We ran M06-SX on O1-NiO2 [P-3m1] (under uniaxial strain of -0.8% in the [1-100] direction) and found that its calculated band gap is 3.14 eV.
In the lab, BN (hexagonal layered, P63/mmc) shows a smallest direct gap of 6.36 eV (film, 300 K, photocurrent excitation spectroscopy). When BN [F-43m] ((111) plane strained biaxially by +0.5%) is calculated with LDA, the calculated smallest direct gap is 8.764 eV.
When Ir3Rh [Pm-3m] is calculated with PET-OMat-S (machine-learned potential), the lowest optical phonon at the zone centre (negative if imaginary) is 130.3 cm⁻¹.
When GaSe [P63/mmc] (initialized in the NiAs-type phase) is calculated with rev-vdW-DF2, the density of states within about 0.2 eV of the Fermi level is 0.305 states/eV per atom, the mean Fermi velocity is 7.655 10⁵ m/s and the energy relative to the P63/mmc structure is 187.2 meV/atom.
When CaMgPH [R-3m] (-1% biaxial strain in the (11-20) plane) is calculated with HSE06, the calculated smallest direct gap is 3.121 eV, the energy relative to the unstrained cell is 1.281 meV/atom and the mean in-plane stress, positive in tension is -1.123 GPa.
When Hf2V3Co [R-3m] (under uniaxial strain of +2% in the [11-20] direction) is calculated with r2SCAN, the volume is 15.5 Å³/atom.
We ran HSE06 on Zn2Ni3Si [R-3m] and found that its lowest optical phonon at the zone centre (negative if imaginary) is 55.11 cm⁻¹.
When Cd3Mn3S2Se4 [P-3m1] is calculated with LDA (remark: not the ground state), the density of states within about 0.4 eV of the Fermi level is 0.313 states/eV per atom, the spin polarisation near the Fermi level is 4.58 % and the largest spin moment on one atom is 4.510 μB.
When Ga4PAs2Sb [P-4m2] is calculated with r2SCAN0, the calculated band gap is 1.96 eV.
We ran PBEsol on AlSiO3 [P-31m] and found that its bulk modulus is 147 GPa.
When CsLiCu2Br4 [I222] is calculated with PBEsol, the bulk modulus is 10 GPa.
Experiment gives unstrained TiPt (Pm-3m) a volume of 16.26 Å³/atom (diffraction). When B19 TiPt [Pmma] (+1% biaxial strain in the (001) plane) is calculated with HSE06, the volume is 15.5 Å³/atom.